DFT results

Task: estimate the DFT (r2SCAN) result for spinel CdIn₂O₄ (Fd3̄m) (at 4 gigapascals).
Answer: volume 14 Å³ per atom
In experiments on CdIn2O4 (Fd-3m) at ambient pressure, the volume is 13.75 Å³/atom (diffraction).

Task: estimate the DFT (r2SCAN) result for VSe (Pnma).
Answer: volume 16 Å³ per atom
Measurements on VSe (P63/mmc) find a volume of 16.59 Å³/atom (diffraction).

Task: estimate the AM05 result for TlSbF₆ (R3̄m) (starting from the R3̄m structure).
Answer: volume 18 Å³ per atom

Task: estimate the DFT (r2SCAN) result for Cu2CdGeTe4 (I-42m) (+2% uniaxial strain along [001]).
Answer: volume 29 Å³ per atom

Q: What does hybrid DFT (HSE06) give for Ge6SSe4Te (Cm) (at 3 GPa)?
A: The volume is 22 Å³ per atom.

Q: What does PET-OMAD-S (machine-learned potential) give for Lu₄Sb₂BiAs (R3m) (R3m ordered phase, 30% dissimilar pairs) (remark: doubtful: it relaxed to a cell whose proportions differ from the given one's by over 8%)?
A: The volume is 27 Å³ per atom.

Q: What does DFT (r2SCAN) give for Sc₃Cu₄ (I4/mmm) ((001)-plane biaxial strain: -1.6%)?
A: The volume is 16 Å³ per atom.

Q: What does BEEF-vdW give for BaNiO₃ (P6₃mc) ((0001)-plane biaxial strain: +2.25%)?
A: The volume is 14 Å³ per atom.
As measured, unstrained BaNiO3 (P63mc) has a volume of 13.20 Å³/atom (diffraction).

Task: estimate the DFT (PBEsol) result for Hf₄MnRh₃ (P4/mmm).
Answer: volume 16 Å³ per atom

Q: What does PBEsol+D3 give for ordered Ba₀.₅Sr₀.₅TlI₃ (R3) (uniaxial [0001] strain of +4.5%) (remark: doubtful: it relaxed to a cell whose proportions differ from the given one's by over 8%)?
A: The volume is 46 Å³ per atom.

Q: What does r²SCAN+rVV10 give for LaCoAs (I4₁md) (remark: doubtful: a missing or small moment may come from starting with too little spin, or none)?
A: The volume is 20 Å³ per atom.

Q: What does DFT (PBEsol) give for Au₅Zn₄Pb (P4/mmm)?
A: The volume is 17 Å³ per atom.

Q: What does DFT (PBEsol) give for FeAl₂ (Fddd)?
A: The volume is 13 Å³ per atom.

Q: What does hybrid DFT (HSE06) give for Ir₈Li₃ZnGe₄ (I4/mmm)?
A: The volume is 13 Å³ per atom.

Q: What does DFT (r2SCAN) give for Mo₂TiSi₂C₅ (P3m1)?
A: The volume is 12 Å³ per atom.

Task: estimate the DFT (PBEsol) result for HfV₃Cd₂C₂ (P3m1).
Answer: volume 14 Å³ per atom